First-principles data

DFT-PBEsol run on NbFeB4 (P6/mmm) finished: DOS within ~0.4 eV of EF = 0.391 states/eV per atom
DFT-HSE06 run on Co6Ni5 (P-1, triclinic) finished: magnetic moment = 1.5 μB/atom
DFT-r2SCAN run on YPd5Si (P4/mmm, tetragonal), Ni(Pd) defect (12-fold site), 1/20 substitution finished: energy of substitution = 1.2 eV
PBEsol+DMFT run on Cr2InSe4 (I41/amd, tetragonal), Zn(In) defect, 1/4 substitution finished: largest persistent d-electron local moment in the paramagnet = 3.433 Bohr magnetons, largest instantaneous d-electron local moment = 3.627 Bohr magnetons
BLYP run on Fe5PtPdNi3 (Amm2) finished: magnetic moment = 1.6 μB/atom
PET-OMat-S (machine-learned potential) run on Ti7C2N5 (R-3m, rhombohedral) finished: C44 = 175.7 GPa, Poisson's ratio from the Hill-averaged bulk and shear moduli = 0.233
r²SCAN+D4 run on Na2CdSTe (P3m1, trigonal), Zn(Cd) defect, 1/9 substitution finished: energy of substitution = 0.0 eV
DFT-PBEsol run on Ca2Au2AsSb (P3m1), (11-20) surface, 6.8 Å film finished: ionization energy = 4.6 eV
DFT-HSE06 run on RbKPdBr4 (Pmmm, orthorhombic), Ba(Rb) defect, 1/8 substitution finished: calculated largest gap near EF = 2.584 eV, calculated HOMO-LUMO energy gap ΔEHL = 0.000 eV
HSE12s run on (110) MgAg2Cu surface (Fm-3m, cubic), film 6.7 angstroms in thickness (remark: doubtful: the k-mesh, or the interpolation on it, may be too coarse) finished: E_vac − EF = 4.1 eV
DFT-r2SCAN run on Cs2AgCl (Cmcm, orthorhombic) finished: heat of formation = -1.1 eV per atom
DFT-r2SCAN run on (10-10) RbKNaSb surface (P-3m1, trigonal), film 4.9 angstroms in thickness finished: mean distance to the closest neighbouring atom = 3.154 Å, geometric slab thickness excluding atomic radii = 4.151 Å, shortest nearest-neighbor distance = 2.835 Å
DFT-r2SCAN run on Hf2Pd2Cu2InGa (P-4m2, tetragonal), Hf(Cu)⁰ defect, periodic cell with 32 atoms finished: avg. 1NN radial relaxation around the defect (+ outward, − inward) = 0.030 Å, maximum host-atom displacement = 0.120 Å
DFT-HSE06 run on Pb2AlTaO6 (Fm-3m, cubic), Ti(Al) defect, 1/4 substitution (remark: doubtful: the moment doesn't fit the electron count, so bands are partly filled on this k-mesh) finished: calculated largest gap near EF = 3.292 eV, calculated HOMO-LUMO energy gap ΔEHL = 0.000 eV, total magnetic moment per cell = 0.750 Bohr magnetons, largest single-site spin moment (m_max) = 0.370 Bohr magnetons
DFT (LDA) run on La4Ge2As (I-42d), Ga substituting for Ge, 1 in 8 (remark: doubtful: it includes the strain energy of another functional's geometry) finished: energy of substitution = 0.8 eV
SevenNet-0 (machine-learned potential) run on Fe2NiGa inverse Heusler alloy finished: mean atomic volume = 12 A^3/atom; vs lab value: Fe2NiGa (Fm-3m): volume 12.07 Å³/atom (diffraction)
DFT-PBEsol run on Cr5Mn (Cmmm, orthorhombic) finished: heat of formation = 0.0 eV per atom
DFT-r2SCAN run on InGa5PAs5 (P2, monoclinic), Fe(Ga) defect (site 2 of 3), 1/10 substitution finished: total magnetic moment per cell = 4.996 Bohr magnetons, largest single-site spin moment (m_max) = 3.611 Bohr magnetons
optB88-vdW run on (110) SrRhZn surface (Pnma, orthorhombic), film 7.7 angstroms in thickness (remark: doubtful: it includes the strain energy of another functional's geometry) finished: surface formation energy = 1.1 J/m2
DFT-PBEsol run on (11-20) ordered LaP0.5As0.5 surface (R-3m, rhombohedral), film 4.3 angstroms in thickness finished: calculated band gap = 1.0 eV
r²SCAN+D3(BJ) run on TiTe5 (Cmcm, orthorhombic), nanosheet, layer count 2 finished: mean distance to the closest neighbouring atom = 2.826 Å, vertical height h between the lowest and highest atoms = 12.24 Å, average spacing between adjacent layers = 7.208 Å
PET-OMat-S (machine-learned potential) run on Ga3Al3P5Sb (Cm, monoclinic), Al(i)⁰ defect, 36-atom host supercell, chemical potentials taken from the elemental phases finished: defect formation energy = 2.6 eV
DFT-HSE06 run on Sc3InAl4N8 (Pm), O substituting for N (site 3 of 8), 12.5% O finished: calculated largest gap near EF = 1.856 eV, calculated HOMO-LUMO energy gap ΔEHL = 0.000 eV
DFT-PBEsol run on Ti5Al2C2N (R-3m, rhombohedral) finished: DOS within ~0.4 eV of EF = 0.385 states/eV per atom